hybrid DFT (HSE06) run on tetragonal Ba2CaWO6 (barium calcium tungsten oxide) (No. 87) finished: calculated band gap = 4.40 eV; vs observed: band gap 3.6 eV (powder, diffuse reflectance)
optB86b-vdW run on trigonal CdSb4Te7 (No. 164) finished: calculated band gap = 0.00 eV
hybrid DFT (HSE06) run on hexagonal LiSrAs (No. 189) finished: calculated band gap = 1.93 eV
hybrid DFT (HSE06) run on trigonal Cu3PtTe2I3 (No. 156) finished: calculated band gap = 0.78 eV